Calculated properties

Mg₆WSeO₁₂ (R3̄, #148) | GGA-PBEsol | C33: 227.1 GPa | C44: 81.88 GPa | Poisson's ratio (Voigt–Reuss–Hill average): 0.273 | v_L (polycrystal): 7.200 km s⁻¹ | isotropic aggregate V_S: 4.026 km s⁻¹ | Θ_D (elastic): 608.7 K
Sc₂CuO₄ (R3m, #160) | DFT-LDA | mean density of states in a window of roughly ±0.2 eV centred on E_F: 0.758 states/eV per atom | maximum local spin moment: 0.000 μB
ordered Hf₀.₇₅Zr₀.₂₅N (Cmmm, #65), biaxial ε_∥ = -1.5%, (001) plane | MACE-MPA-0 (machine-learned potential) | strain energy per atom: 7.952 meV/atom | average in-plane stress (tensile positive): -7.420 GPa
cubic BaFeO₃, biaxial ε_∥ = +0.5%, (001) plane | GGA-PBEsol | total magnetic moment per atom: 0.7 Bohr magnetons per atom; vs expt.: unstrained BaFeO3 (cubic perovskite, Pm-3m): saturation moment per atom 0.7 μB (powder, in a saturating field, magnetisation)
PtGe (platinum monogermanide) (P6₃/mmc, #194) | GGA-PBE | mean density of states in a window of roughly ±0.2 eV centred on E_F: 0.464 states/eV per atom | average Fermi velocity: 7.682 10⁵ m/s | relative energy E_rel (reference: Pnma structure): 34.88 meV/atom
Li₃Ni₁₁As₇ (Pm, #6) | GGA-PBE | maximum local spin moment: 0.000 μB
PbSrZr₂O₆ (Fm3̄m, #225) | GGA-PBEsol | volume: 14 Å3/atom
Sb₂Te₃ (diantimony tritelluride), ultrathin sheet, uniaxial strain of +1.6% parallel to the shortest primitive vector, no Poisson relaxation | DFT-LDA (remark: without LO-TO splitting) | highest Γ-point phonon frequency: 180 cm⁻¹
Fe₄B₆O₁₅ (R3, #146) | PBE+U | volume: 12 Å3/atom
YScO₃ (yttrium orthoscandate) (P3m1, #156) | r²SCAN | calculated electronic band gap: 4.1 eV; vs expt.: YScO3 (phase not stated): band gap 5.8 eV (film, co-sputtered on Ge)
BiSbSeTe₂, ultrathin sheet, +4.5% in-plane uniaxial strain perpendicular to the shortest lattice vector, other dimensions fixed | GLLB-SC | harmonic average of the effective mass of holes over crystal directions: 0.484 m0
In₆TeS₂Se₃, ultrathin sheet, -1.2% equibiaxial in-plane strain | GGA-PBE | average nearest-neighbor distance: 2.636 angstrom | thickness d from the bottommost to the topmost atom: 5.692 angstrom | minimum first-shell coordination distance d_min of S: 2.555 angstrom | maximum distance from S to its first-shell neighbors: 2.555 angstrom
Zn₂SnSiO₆ (R3, #146) | rigid-ion Morse (force field) | bulk modulus B_0: 218 GPa
NaLaAg₂Zn₂ (Cm, #8), +1.6% [010] uniaxial strain | GGA-PBEsol | maximum distance from La to its first-shell neighbors: 3.782 angstrom | average transverse strain: -0.497 %
Pd₃Nb₂Se₈ (Pbam, #55), biaxial ε_∥ = -1%, (001) plane | r²SCAN (remark: doubtful) | CBM effective mass: 0.55 m0
BP (boron monophosphide) (P6̄m2, #187), biaxial ε_∥ = -1%, (0001) plane | DFT-LDA (remark: doubtful: the k-points may have missed a band edge, or a crossing of bands) | harmonic average of the effective mass of holes over crystal directions: 0.178 m0
TiSSe (R3m) | PBE+D3(BJ) (remark: doubtful) | mean density of states in a window of roughly ±0.2 eV centred on E_F: 0.256 states/eV per atom
3C-SiC (F-43m) | HSE | calculated electronic band gap: 2.4 eV; vs expt.: band gap 2.36 eV (3C, 298 K)
PbRuAs₂ (R3m, #160), external pressure of 4 GPa | GGA-PBEsol | mean density of states in a window of roughly ±0.2 eV centred on E_F: 0.742 states/eV per atom
W3Mo2CrN6 (C2/m), +1.2% biaxial strain in the (001) plane | GGA-PBE | maximum distance from N to its first-shell neighbors: 2.296 angstrom | perpendicular strain ε_⊥ along the (001) normal: -0.786 %
kalsilite (KAlSiO₄) (P6₃, #173), biaxial ε_∥ = -2%, (0001) plane | GGA-PBEsol | volume: 14 Å3/atom; vs expt.: unstrained KAlSiO4 (P63): volume 14.35 Å³/atom (diffraction)
HfTa₂NbC₄ (P2/m, #10), under +1.5% shear between [010] and [001] | r²SCAN (remark: doubtful: a label or description may not fit the structure that was computed) | minimum first-shell coordination distance d_min of Hf: 2.270 angstrom | maximum distance from Hf to its first-shell neighbors: 2.290 angstrom
ordered Ge₀.₅Si₀.₅O₂ (Pmn2₁, #31), under +4.5% shear between [001] and [100] | GGA-PBEsol | average nearest-neighbor distance: 1.797 angstrom | minimum first-shell coordination distance d_min of Si: 1.767 angstrom | maximum distance from Si to its first-shell neighbors: 1.844 angstrom
α-elemental tin (Fd3̄m, #227) | rev-vdW-DF2 (remark: without LO-TO splitting) | highest Γ-point phonon frequency: 171 cm⁻¹; vs expt.: Sn (alpha-Sn, diamond structure, Fd-3m): highest zone-centre phonon 197 cm⁻¹ (film, Raman spectroscopy)